Calculations on Zn₂YGe [Amm2, orthorhombic] with LDA yield a calculated VBM–CBM gap of 0.00 eV.
Calculations on ordered Sc₀.₅Al₀.₅N [I4₁/amd, tetragonal] (under biaxial strain of -0.75% in the (001) plane) with PBE0 yield a calculated VBM–CBM gap of 2.78 eV.
Calculations on AlSc₂N₃ [Immm, orthorhombic] (-1.5% strain applied along the [001] axis) with HSE06 yield a calculated VBM–CBM gap of 1.59 eV.
Calculations on AuPt₅ [P4/mmm, tetragonal] (under biaxial strain of -1.2% in the (001) plane) with BEEF-vdW yield a calculated VBM–CBM gap of 0.00 eV.
In the lab, In2S3 (beta, tetragonal, I41/amd) shows a band gap of 2.0 eV (single crystal, optical absorption). With RS-DDH, we obtain for In2S3 [C2/m] a calculated VBM–CBM gap of 1.87 eV.
Calculations on SnPb₂S₂Te [P3̄m1, trigonal] with HSE06 yield a calculated VBM–CBM gap of 0.57 eV.
With HSE06, we obtain for ordered InP₀.₅As₀.₂₅Sb₀.₂₅ [P3m1, trigonal] a calculated VBM–CBM gap of 0.00 eV.
With r2SCAN, we obtain for GaIn₂As₂Sb [P3̄m1, trigonal] ([0001], [11̄00] shear strain component = +1.12%) a calculated VBM–CBM gap of 0.00 eV.
With DD-RSH-CAM, we obtain for ordered AuAlSe₀.₅S₁.₅ [P1, triclinic] a calculated VBM–CBM gap of 1.92 eV.
Calculations on ordered ZnS₀.₅Se₀.₅ [P4̄m2, tetragonal] (under 3 GPa pressure) with SCAN yield a calculated VBM–CBM gap of 2.32 eV.
With HSE06, we obtain for SnNa₂TeO₆ [R3, rhombohedral] a calculated VBM–CBM gap of 4.44 eV.
With HSE06, we obtain for RhScGe [P6̄2m, hexagonal] a calculated VBM–CBM gap of 0.00 eV.
Calculations on ordered Mg₀.₂₅Hg₀.₇₅O [I4/mmm, tetragonal] with HSE12 yield a calculated VBM–CBM gap of 0.00 eV.
With HSE06, we obtain for SnGeSi₄ [I4̄m2, tetragonal] ([110], [001] shear strain component = +3.6%) a calculated VBM–CBM gap of 0.76 eV.
With HISS, we obtain for YSm₂Zn [P4mm, tetragonal] a calculated VBM–CBM gap of 0.00 eV.
With HSE06, we obtain for CdPb₅S₅Se [P3m1, trigonal] a calculated VBM–CBM gap of 0.97 eV.
Calculations on CuO [Fm-3m] with rVV10 yield a calculated VBM–CBM gap of 0.00 eV.
Calculations on Ti3NbAl2C2 [P3m1] with PBEsol yield a calculated VBM–CBM gap of 0.00 eV.
With r2SCAN, we obtain for Ca2BiNbO6 [C2/m] a calculated VBM–CBM gap of 2.21 eV.
With r2SCAN, we obtain for CdMg₆O₇ [R3̄m, rhombohedral] a calculated VBM–CBM gap of 3.12 eV.
Calculations on SrCaBi2B2S8 [Cm] with PBE0 yield a calculated VBM–CBM gap of 3.48 eV.
Calculations on SnPb₅Te₆ [C2/m, monoclinic] (under biaxial strain of +2.25% in the (100) plane, other dimensions fixed) with HSE06 yield a calculated VBM–CBM gap of 0.95 eV.
With HSE12s, we obtain for W₂P [I4/mcm, tetragonal] (lattice fixed to that of W₂B) a calculated VBM–CBM gap of 0.00 eV.
Calculations on Ga4AlN2As3 [R3m] with r²SCAN+D3(BJ) yield a calculated VBM–CBM gap of 0.00 eV.